Simulation summary

## PtAg3 (Pm-3m, No. 221), +1% uniaxial deformation along [001]
HSE06 results
computed band gap Eg: 0.00 eV

## BaAu2SnS2Se2 (C2, No. 5)
rSCAN results
computed minimum vertical band gap: 1.564 eV

## Mg3Zn2Te5 (I-4m2, No. 119)
r²SCAN results
volume per atom: 31.7 Å³ per atom

## SnGe (P-3m1, No. 164)
r²SCAN results
volume per atom: 29.0 Å³ per atom

## AlCoRhNi (Pmmm, No. 47)
LDA results
net magnetization: 0.37 μB/atom

## B2NP (P3m1), +3% biaxial strain in the (10-10) plane, other dimensions held
PBEsol results
strain energy: 27.94 meV/atom
average in-plane stress (tensile positive): 16.24 GPa

## Fe2CoNiPd4P4 (I-42m, No. 121), +6.75% shear, axes [100] and [001]
HSE06 results
density of electronic states g(E) within roughly 0.4 eV on either side of the Fermi level: 0.222 states/eV per atom
strain energy: 10.09 meV/atom
shearing stress: 4.016 GPa

## NbAu (P4/mmm)
HISS results
lowest zone-center optical phonon frequency (negative if imaginary): 138.7 cm^-1

## NaLa2TaO6 (P2_1/c, No. 14), +2.25% shear, axes [010] and [100]
HSE06 results
computed minimum vertical band gap: 5.904 eV
strain energy: 1.208 meV/atom
shearing stress: 1.235 GPa

## BaNb2O6 (Pbam)
PBEsol results
remark: doubtful
reciprocal of the direction-averaged inverse hole effective mass: 1.825 m₀

## β-TeO3, biaxially strained by -3% in the (11-20) plane
r2SCAN0+SOC results
computed minimum vertical band gap: 4.553 eV

## VSSe (P3m1, No. 156), at the lattice parameters of HfSSe
AM05 results
density of electronic states g(E) within roughly 0.4 eV on either side of the Fermi level: 0.699 states/eV per atom
spin polarisation of the electronic states near the Fermi level: -0.12 %
largest local spin magnetic moment μ_spin: 1.119 Bohr magnetons

## HgMg3Te3Se (R3m, No. 160)
r²SCAN results
E_f: -0.91 eV/atom

## NbRh2Zn (I4/mmm, No. 139)
HSE06 results
computed band gap Eg: 0.00 eV

## Sn6S3TeSe2 (Cm, No. 8)
PBEsol results
mean bond length at the Te site for 6-fold coordination: 3.078 Å
mean bond length at the Se site for 6-fold coordination: 2.985 Å

## SnGeSi2O8 (Cmmm, No. 65)
HSE06 results
computed minimum vertical band gap: 4.667 eV

## TiPtS2Se2 (P3m1, No. 156), -2% uniaxial deformation along [1-100]
r2SCAN+D3(BJ) results
⟨ε⊥⟩: 0.658 %

## Ba2YS3 (P-3m1, No. 164)
PBEsol results
elastic tensor component C33: 105.5 GPa
elastic tensor component C44: 51.23 GPa
direction-averaged Drude plasma frequency: 3.164 eV
bare in-plane plasma frequency ωp,ab: 3.646 eV
c-axis Drude plasma frequency: 1.855 eV
(ρλ)_avg over directions: 30.68 10⁻¹⁶ Ω m²

## RbNaMgO2 (C2/c, No. 15)
evGW0@r2SCAN results
computed band gap Eg: 5.37 eV

## Mg3ZrTi2Pd6 (Immm)
HISS results
density of electronic states g(E) within roughly 0.4 eV on either side of the Fermi level: 0.548 states/eV per atom

## Ga2AlAs3 (P31m, No. 157)
PBEsol results
vt (polycrystal): 2.929 km s⁻¹
θD from the mean sound velocity: 342.1 K

## chalcopyrite CdSnSb2, biaxially strained by +1.2% in the (100) plane
HSE06 results
strain energy: 2.244 meV/atom
average in-plane stress (tensile positive): 0.862 GPa

## h-BN, +3.6% shear, axes [11-20] and [0001]
HSE12s results
computed minimum vertical band gap: 6.085 eV
experiment: BN (hexagonal (h-BN), P63/mmc): smallest direct gap 6.4 eV (film, 300 K, photocurrent spectroscopy)

## Au4InPd7 (P-43m, No. 215)
rSCAN results
computed band gap Eg: 0.00 eV

## SnGeSeTe (R3m, No. 160)
WC results
computed band gap Eg: 0.34 eV

## ZrHgTe2 (R-3m)
PBEsol results
lowest zone-center optical phonon frequency (negative if imaginary): 34.14 cm^-1

## Ba3CaSe4 (P4/mmm)
LDA results
remark: doubtful: it includes the strain energy of another functional's geometry
E_f: -2.02 eV/atom

## LiCo2IO6 (R3, No. 146)
SevenNet-0 (machine-learned potential) results
remark: doubtful: it relaxed to a cell whose proportions differ from the given one's by over 8%
lowest zone-center optical phonon frequency (negative if imaginary): 114.9 cm^-1

## Ti2Nb3CN4 (P-6m2)
HSE06 results
density of electronic states g(E) within roughly 0.2 eV on either side of the Fermi level: 0.245 states/eV per atom

## PtAgCuAl3 (Pmm2)
PBEsol results
remark: without LO-TO splitting
highest optical phonon frequency at Γ: 332 cm^-1

## HfMo2O8 (P-3m1, No. 164)
SevenNet-l3i5+D3(BJ) (machine-learned potential) results
highest Γ-point phonon frequency of the simulation cell: 979.0 cm^-1

## SrRuP (P4/nmm, No. 129), biaxially strained by -2.4% in the (001) plane
PBEsol results
density of electronic states g(E) within roughly 0.2 eV on either side of the Fermi level: 0.561 states/eV per atom
strain energy: 14.70 meV/atom
average in-plane stress (tensile positive): -4.306 GPa